Compound & Space group & System & Functional & Remark & Result & expt. \\
\hline
Cd2MgSeTe2 & P3m1 & (11-20) surface, 4.5 Å thin film & DFT-PBE & - & surface energy 0.20 J/m2 & - \\
MoSTe & P63mc & nitrogen incorporated on the sulfur sublattice (N_S), 25% N substitution & PBE+D3(BJ) & - & lattice constant a 3.284 Å; lattice constant c 12.47 Å; mean distance from the doped site to its 3 nearest neighbours 2.043 Å; change in volume per atom -3.905 % & - \\
In3Ga3Sb5P & P31m & - & PET-OMat-S+D3(BJ) (machine-learned potential) & - & volume 30.2 Å³/atom & - \\
Li2AgF6 & P42/mnm & (100) surface, 9.5 Å thin film & DFT-PBEsol & - & calculated band gap 0.28 eV & - \\
Pb2SbAs3O12 & P312 & - & SevenNet-l3i5 (machine-learned potential) & - & formation energy -1.30 eV/atom & - \\
WMoCuAl5 & Cmmm & neutral molybdenum-on-tungsten antisite (Mo_W), +1.5% biaxial strain in the (110) plane of the ordered structure, 32-atom supercell, referenced to the pure elements & rev-vdW-DF2 & doubtful: it includes the strain energy of another functional's geometry & formation energy -0.56 eV & - \\
AlBN2 & Cm & (010) surface, 5.4 Å thin film & DFT-PBEsol & - & mean distance to the nearest neighbour 1.561 Å; distance between the film's outermost nuclei 4.241 Å; shortest distance between two atoms 1.434 Å & - \\
WTi3Se5Te2S & P3m1 & - & optB88-vdW & - & density of states within about 0.4 eV of the Fermi level 0.490 states/eV per atom & - \\
K4ZnPAs & R3m & (11-20) surface, 14.1 Å film & PW91 & - & calculated band gap 0.54 eV & - \\
gamma-TeO2 & P212121 & - & HSE06@PBE & - & calculated band gap 4.05 eV & TeO2 (α, P41212): optical gap = 3.75 eV \\
SiS2 & P42/nmc & sheet, 3 layers & rSCAN & - & calculated band gap 1.93 eV & - \\
sillimanite (Al2SiO5) & Pnma & N substituting for O (next to 1 Si), 1 in 20 & DFT (LDA) & doubtful: it includes the strain energy of another functional's geometry & substitution energy 5.06 eV & - \\
KYS2 & R-3m & - & PET-OMat-S (machine-learned potential) & - & formation energy -1.91 eV/atom & - \\
AgPb & Pm-3m & (110) surface, 7.8 Å film & DFT-r2SCAN & - & work function 4.14 eV & - \\
Zr3TaC4 & Pm-3m & - & DFT-PBE & doubtful & energy of mixing from TaC and ZrC in the Fm-3m structure -15.38 meV/atom & - \\
TiMoC & P3m1 & neutral missing carbon atom (V_C), 27-atom cell, chemical potentials of the pure elements & PET-MAD-S 1.6 (machine-learned potential) & - & formation energy 2.36 eV & - \\
Lu2Pd2In & P4/mbm & (100) surface, 7.5 Å thin film & optB86b-vdW & doubtful: it includes the strain energy of another functional's geometry & surface energy 1.54 J/m2 & - \\
Li2InGa2As & P3m1 & Ge substituting for Ga (next to 1 As, 3 In and 3 Li), 1 in 12 & DFT-PBEsol & - & substitution energy 0.23 eV & - \\
BaCP2 & R-3m & (10-10) surface, 6.0 Å film & DFT-PBE & - & calculated band gap 0.19 eV & - \\
ordered Mg0.25Zn0.75O & I-42m & - & rVV10 & - & calculated widest gap near the Fermi level 1.246 eV; calculated gap between filled and empty levels 1.246 eV & Mg0.25Zn0.75O (alloy, wurtzite, P63mc): band gap = 3.8 eV (film, 300 K, optical absorption) \\
Ag2CuAl2 & Immm & (010) surface, 5.9 Å film & DFT-r2SCAN & - & work function 4.34 eV & - \\
CsCl-type RuSi & Pm-3m & (110) surface, 8.3 Å film & DFT-PBE & - & density of states within about 0.2 eV of the Fermi level 0.432 states/eV per atom & - \\
TaW2Mo & Cmm2 & (010) surface, 6.8 Å thin film & DFT-r2SCAN & doubtful: it includes the strain energy of another functional's geometry & surface energy 3.24 J/m2 & - \\
HfNbSnS6 & P3m1 & neutral missing sulfur atom (V_S) (site 1 of 6), 36-atom cell, chemical potentials of the pure elements & optB88-vdW & doubtful: it includes the strain energy of another functional's geometry & formation energy 1.42 eV & - \\
Ga6PAs3Sb2 & P3m1 & neutral As vacancy (site 1 of 3), 36-atom cell, from the pure elements & DFT-PBE & - & formation energy 2.17 eV & - \\
Al4HfZrC5 & Cm & tin incorporated on the aluminum sublattice (Sn_Al) (site 1 of 4), site fraction 1/12 & PET-OMat-S (machine-learned potential) & - & substitution energy 2.13 eV & - \\
In2GaAlN4 & Cm & - & SevenNet-l3i5 (machine-learned potential) & - & volume 13.5 Å³/atom & - \\
NiTi2 & Fm-3m & (111) surface, 16.7 Å thin film & DFT-PBE & - & work function 2.26 eV & - \\
PdCoIr2Si8 & Cmmm & - & MACE-MPA-0 (machine-learned potential) & - & volume 15.1 Å³/atom & - \\
Fe & I4/mmm & neutral vacancy (V_Fe), 32-atom cell, chemical potentials of the pure elements & MEAM (force field) & - & formation energy 1.92 eV & Fe (Im-3m): vacancy formation energy = 154 kJ/mol \\
ordered Si0.5Sn0.5 & Imm2 & magnesium incorporated on the silicon sublattice (Mg_Si) (site 2 of 3), site fraction 1/15 & MACE-MPA-0 (machine-learned potential) & - & substitution energy 0.32 eV & - \\
6R-TaSe2 & R3m & 2D sheet, 3-layer-thick film & DFT-PBE & - & density of states within about 0.2 eV of the Fermi level 0.600 states/eV per atom & - \\